Compound; Space group; Case; measured; Functional; Remark; Result
GeSb2Se2Te2; Pmm2, No. 25; -; -; PET-OMAD-S (machine-learned potential); -; formation enthalpy -0.1 eV/atom
Mg3O2Te; P-3m1, No. 164; -; -; SevenNet-0 (machine-learned potential); doubtful: it relaxed to a cell whose proportions differ from the given one's by over 8%; cell volume per atom 15 Å3/atom
RbLiTa2O6; R32; on the lattice of KLiTa2O6; -; GGA-PBEsol; -; electron effective mass 0.47 m₀
rock-salt NaBr; Fm-3m, No. 225; under 1.5 GPa; NaBr (Fm-3m) at ambient pressure: band gap = 7.1 eV; RPBE; -; computed band gap 4.3 eV
Mo2Pt3Pd; Pmm2, No. 25; +2% equibiaxial strain in (001), other strain components zero; -; LDA (VWN); -; electronic density of states near the Fermi level (within about 0.2 eV) 0.650 states/eV per atom
HfZr3O8; P-4m2; on the lattice of HfTi3O8; -; GGA-PBE; -; "average distance from each atom to its closest neighbor 1.972 Å; Zr-site bond length averaged over the 6 nearest neighbours 2.009 Å"
MnFeNi2; P4/mmm; -1% biaxial strain in the (001) plane; -; RPBE; -; computed band gap 0.0 eV
NbZrC2; P4/mmm, No. 123; -; -; rev-vdW-DF2; -; cell volume per atom 12 Å3/atom